Simulation summary

formula; symmetry; method; theoretical energy gap [eV]; experiment
Cu3VS2Te2; Cmm2; SCAN; 0.66; -
PbFCl-type LaSeF; P4/nmm; r2SCAN+D3(BJ); 1.62; band gap 2.2 eV